Within r²SCANh, K7Ti4ON7 (Pmc21) is found to have an atomic volume of 19.0 Å³/atom. The (111) surface of Pt2CuAl (P4/mmm) was studied in r2SCAN (remark: on (111), C next to Pt, O to Al and Cu), where its ΔE‡_diss from CO₂(g) (r²SCAN) equals 0.54 eV, its activation barrier E_a for CO₂(ads) dissociation calculated with the r2SCAN functional equals 0.83 eV and its r2SCAN transition-state energy for CO₂ dissociation equals 0.54 eV. When BeO (P63mc) is measured, the volume is 6.90 Å³/atom (diffraction). Within r2SCAN, rhombohedral BeO (beryllium oxide) (No. 160) is found to have an atomic volume of 6.8 Å³/atom. LaCu2Si (P63/mmc) was studied in r2SCAN, where its square root of the Fermi-surface average of v_F² equals 5.68 10⁵ m/s, its ω_p,a equals 4.52 eV, its ω_p (E ∥ b) equals 4.52 eV and its ω_p,c equals 3.40 eV. Within r2SCAN, Ti3Ir2Au2 (I4/mmm) (remark: the magnetic order is undecided) is found to have a net spin moment of 0.20 Bohr magnetons per atom. NaCeGe2N4 (I-4) was studied in r2SCAN, where its formation energy per atom equals -0.66 eV per atom. The (11-20) surface of Dy7O9F3 (R3) was studied in r2SCAN, where its surface energy σ equals 1.24 J m-2. A dilute Zn solute in beta-Nb2N (P-31m) was studied in r2SCAN, where its enthalpy of solution of Zn substituting for Nb equals 1.79 eV, its solution energy of Zn on the Nb site at saturation equals 2.00 eV, its volume change per Zn atom substituting for Nb equals -0.9 Å^3 and its solute–vacancy binding energy of Zn substituting for Nb equals 0.87 eV. hexagonal RbNaSc₂O₄ (rubidium sodium scandium oxide) (No. 194) was studied in HSE06, where its calculated minimum direct band gap equals 5.89 eV, its bandgap calculated with spin–orbit coupling (SOC) equals 5.29 eV, its ρ equals 4.15 g/cm3 and its formation energy with respect to competing phases equals 13 meV/atom. hexagonal GeNi₃Se₂ (No. 194) was studied in r2SCAN (remark: the magnetic order is undecided), where its net spin moment equals 0.10 Bohr magnetons per atom. The (210) surface plane of orthorhombic Rh₅Ge₃ (rhodium germanide) (No. 55) was studied in r2SCAN, where its surface energy σ equals 1.74 J m-2. tetragonal La₆O₈Te₅Th₂ (No. 139) was studied in r2SCAN, where its ρ equals 7.29 g/cm3, its formation energy with respect to competing phases equals 35 meV/atom and its E_coh per atom equals 6.50 eV per atom. In the lab, Rb2MoO4 (C2/m) shows a formation enthalpy of -1493.7 kJ/mol. Within PBEsol, Rb2MoO4 (Pnma) is found to have a formation energy per atom of -2.13 eV per atom. Within PBE0, trigonal ThHf₂O₆ (thorium hafnium oxide) (No. 162) is found to have a formation energy per atom of -3.69 eV per atom. Within r2SCAN, rhombohedral ZnZrF₆ (zinc zirconium fluoride) (No. 148) is found to have a net spin moment of 0.00 Bohr magnetons per atom. monoclinic AlGa₂Hg₂InS₈ (No. 3) was studied in HSE06+D3, where its atomic volume equals 22.3 Å³/atom.